Calculated properties

| Formula | Symmetry | System | Theory | Remark | Result | experiment |
|---|---|---|---|---|---|---|
| LiCa$_2$AgP$_2$ | P$\bar{6}$m2, no. 187 | - | DFT (PBEsol) | doubtful | average electronic part of the relative permittivity 11.77; long-wavelength refractive index n$_∞$ averaged over polarisation directions 3.431 | - |
| Hf2NbB4 | Immm | - | DFT (PBEsol) | - | formation energy -0.86 eV per atom | - |
| Pd$_2$Co$_3$Pt$_2$Ni | I$\bar{4}$m2, no. 119 | +0.75% equibiaxial strain in (100) | DFT (PBEsol) | - | degree of spin polarisation around E$_F$ -65.38 %; maximum site-projected spin moment 1.919 μB; E$_{strain}$ 1.312 meV/atom; direction-averaged in-plane stress σ$_{ip}$ (positive for tension) 2.142 GPa | - |
| AuCu$_3$Sn$_4$ | P$\bar{3}$m1, no. 164 | - | PET-MAD-S 1.6 (machine-learned potential) | - | K$_0$ 83 GPa | - |
| NbSbO5 | P4/nmm | - | DFT (PBEsol) | - | Voigt–Reuss–Hill shear modulus 39.65 GPa; VRH Young's modulus 105.6 GPa; c$_{11}$ 171.7 GPa; c$_{12}$ 105.9 GPa; c$_{13}$ 64.27 GPa | - |
| ScZrRuIn | P4mm | - | PBEsol+DMFT | - | largest lasting magnetic moment of any d shell in the paramagnetic regime 0.058 μB; largest instantaneous d-electron local moment 1.474 μB; quasiparticle mass enhancement 1/Z 1.038 | - |
| CsPbCO$_3$F | P$\bar{6}$m2, no. 187 | - | hybrid DFT (HSE06) | - | calculated VBM–CBM gap 4.74 eV | optical gap 4.15 eV (at an unstated temperature, by UV-visible diffuse reflectance) |
| Ti$_3$MoAl$_2$ | P$\bar{3}$m1, no. 164 | - | DFT-LDA | - | density of states within about 0.2 eV of the Fermi energy 0.469 states/eV per atom | - |